{"compound": "TiC", "space_group": "P6₃/mmc", "system": "V_Ti⁰ center, periodic cell with 32 atoms", "method": "DFT (LDA)", "average DOS within approximately ±0.4 eV of the Fermi level [states/eV per atom]": 0.258}
{"compound": "Cu₂O", "space_group": "R3̄m", "method": "DFT-HSE06", "calculated maximum bandgap in the neighbourhood of the Fermi energy [eV]": 2.586, "calculated energy gap between occupied and unoccupied states [eV]": 2.586, "observed": "Cu2O (Pn-3m): band gap 2.0 eV (0 K)"}
{"compound": "CoCu₅S₈", "space_group": "R3̄m", "method": "SevenNet-0 (machine-learned potential)", "average volume per atom [Å^3/atom]": 16.4}
{"compound": "1T-TiSe₂", "method": "LDA (VWN)+SOC", "average DOS within approximately ±0.2 eV of the Fermi level [states/eV per atom]": 0.330, "mean Fermi speed [10⁵ m/s]": 4.144}
{"compound": "GaAlO₃", "space_group": "R32", "system": "Zn_Al center, with 12.5% zinc", "method": "DFT (LDA)", "net spin magnetic moment per cell [μB]": 1, "maximum atom-resolved spin moment [μB]": 0.111}
{"compound": "Bi₄Sb₂S₉", "system": "2D sheet", "method": "rev-vdW-DF2", "valence band maximum below the vacuum level [eV]": 6.17}
{"compound": "ordered Hf₀.₇₅Zr₀.₂₅O₂", "space_group": "P4̄2m", "system": "In_Zr center, 1 out of 4", "method": "DFT-HSE06", "calculated maximum bandgap in the neighbourhood of the Fermi energy [eV]": 5.782, "calculated energy gap between occupied and unoccupied states [eV]": 0.000, "net spin magnetic moment per cell [μB]": 1, "maximum atom-resolved spin moment [μB]": 0.041}
{"compound": "HfTa₂Si₆", "system": "slab model of the (001) surface, thickness ≈ 13 Å, indexed as {0001} in the underlying hexagonal cell, Pt substituted for the outermost Si", "method": "DFT-PBE", "work function [eV]": 4.79}
{"compound": "double perovskite Ba₂MgWO₆", "method": "BLYP", "bulk modulus [GPa]": 114, "observed": "bulk modulus 137 GPa (powder, high-pressure equation of state)"}
{"compound": "ordered Al₀.₅In₀.₅GaO₃", "space_group": "Cm", "method": "DFT-PBEsol", "highest Γ-point phonon frequency of the simulation cell [cm⁻¹]": 785.1, "InGaO₃–AlGaO₃ mixing energy (Cm endmembers as reference) [meV atom⁻¹]": 49.41}
{"compound": "TiMoTe₂Se₂", "system": "2D sheet", "method": "DFT-PBE", "average nearest-neighbor distance ⟨dNN⟩ [Å]": 2.599, "thickness between the outermost atoms [Å]": 3.917, "a-axis length [Å]": 6.907, "b [Å]": 6.964, "average bond length from Se to its 3 closest atoms [Å]": 2.553, "average bond length from Te to its 3 closest atoms [Å]": 2.785}
{"compound": "ZrC", "system": "slab model of the (001) surface, t ≈ 9 Å, outermost Zr atoms replaced with Nb", "method": "DFT-PBE", "calculated energy band gap [eV]": 0.00}
{"compound": "TaSbO₅", "space_group": "Pm", "system": "W_Sb center, 1 out of 4", "method": "DFT-PBE", "remark": "doubtful", "energy of substitution [eV]": -3.24}
{"compound": "PtNiTe₂", "space_group": "R3m", "system": "Te_Pt⁰ center, vs. pure elements, 28 atoms/cell", "method": "PBE+D3(BJ)", "formation enthalpy [eV]": 1.00}
{"compound": "Al₃P₂As", "space_group": "Imm2", "method": "PET-OMat-S (machine-learned potential)", "arithmetic mean of the Voigt and Reuss shear moduli [GPa]": 44.02, "isotropic Young's modulus in the Voigt–Reuss–Hill (VRH) scheme [GPa]": 111.0}
{"compound": "(112̄0) ScHgGaO₄ surface", "space_group": "R3m", "system": "6.7 Å thick", "method": "DFT-PBEsol", "conduction band minimum below the vacuum level [eV]": 4.67}